compound, symmetry, functional, result, experiment
SrU₂O₆, P3₁12, r2SCAN meta-GGA, heat of formation -3.5 eV per atom, -
Ac₂NiO₄, I4/mmm, "r2SCAN linear response, Monte Carlo", linear-response Néel temperature TN 234 K, -
Cs₂EuSiTe₄, I-42m, GGA-PBE, max. atomic moment 6.89 μB; net magnetization 0.24 T; energy advantage of parallel spin alignment over the best alternative arrangement 1 meV per magnetic atom, -
Mn₄O(CN₂)₃, C2, r2SCAN meta-GGA, net magnetization 0.0 μ_B/atom, -
FeTaV₂O₈, Cmmm, r2SCAN+U, V/N 10 A^3/atom, -
Li₂BeSiS₄, I-4, r2SCAN meta-GGA, V/N 18 A^3/atom, -
LiSO₃F, C2/m, r2SCAN+rVV10, "calculated monolayer Eg,dir − Eg 0.00 eV; isolated-layer ionization energy IE (work function if metallic) 8.44 eV; vacuum level difference across the freestanding monolayer 0.00 eV; calculated band gap shift of the free-standing single layer relative to the bulk 0.23 eV; net magnetic moment per unit area of a freestanding monolayer 0 μB per nm²", -
CaMgP₂Se₆, Pc, r2SCAN+rVV10, net magnetization 0.0 μ_B/atom, -
Gd₂OsB₆, Pmma, GGA-PBE, shear modulus G 173.4 GPa; E-modulus 404 GPa, -
RbScTe₂, R-3m, GGA-PBE, V/N 35 A^3/atom, -
BaCd₂Sb₂, P-3m1, GGA-PBE, heat of formation -0.6 eV per atom, -
Rb2WCl6, Fm-3m, GGA-PBE, net magnetization 0.2 μ_B/atom, -
K2Ba2OTe2, I4/mmm, r2SCAN+rVV10, net magnetization 0.0 μ_B/atom, -
NaLiMgSi, F-43m, HSE06 hybrid DFT, calculated Eg^dir 1.86 eV, -
PbMnI₄, P2/m, r2SCAN+rVV10, net magnetization 0.0 μ_B/atom, -
SiP, C2/m, r2SCAN+rVV10, V/N 21 A^3/atom, "SiP (Cmc21): volume = 20.64 Å³/atom (293 K, diffraction)"